Simulation summary

* orthorhombic VNb2TaO8 (Cmm2): HSE largest spin moment on one atom 2.466 μB
* tetragonal BFN (I4/mmm): RPBE largest spin moment on one atom 4.055 μB, energy relative to the P4/mmm order with 33% unlike pairs -17.76 meV/atom
* monoclinic Li2VF5 (C2/c): PBE+U largest spin moment on one atom 1.900 μB
* trigonal ordered Cd0.5Hg0.5MnS2 (P3m1), cell parameters taken from CdHgZn2S4: optB88-vdW largest spin moment on one atom 4.608 μB
* vanadium(IV) telluride, two-dimensional (2D) nanosheet: GGA-PBE largest spin moment on one atom 0.878 μB
* orthorhombic TiHf2NbO8 (Cmm2): r²SCAN largest spin moment on one atom 0.373 μB
* monoclinic MgCoO2 (Cm): HSE (remark: not the ground state) largest spin moment on one atom 2.520 μB
* CdFeTe2 (P-4m2), +2% biaxial strain in the (001) plane: GGA-PBEsol largest spin moment on one atom 3.141 μB
* NiClI, two-dimensional (2D) nanosheet: GGA-PBEsol largest spin moment on one atom 1.263 μB
* monoclinic nickel(II) tungstate (P2/c), +1.5% [001] uniaxial strain, lateral dimensions fixed: GGA-PBEsol largest spin moment on one atom 1.547 μB, energy relative to the unstrained cell 2.100 meV/atom, uniaxial stress, positive in tension 4.861 GPa; vs measured: NiWO4 (P2/c): ordered moment 2.25 μB (for Ni, by neutron diffraction, on a single crystal)
* rhombohedral AuCu3V4O12 (R-3): r²SCAN largest spin moment on one atom 0.850 μB
* Mg3NiGe2O8 (P-3m1): r²SCAN largest spin moment on one atom 1.740 μB
* orthorhombic Sr4ScMn2O9 (Fmm2): PBE+U largest spin moment on one atom 3.580 μB
* LaFe3B4O12 (R32): PBEsol+U (remark: not the ground state) largest spin moment on one atom 4.253 μB
* cubic ReNi2Si (Fm-3m), cell parameters taken from MnNi2Si: optB86b-vdW (remark: doubtful) largest spin moment on one atom 0.003 μB
* tetragonal cesium tetrafluoromanganate(II) (I4/mmm), under an applied pressure of 2 GPa: GGA-PBEsol largest spin moment on one atom 4.543 μB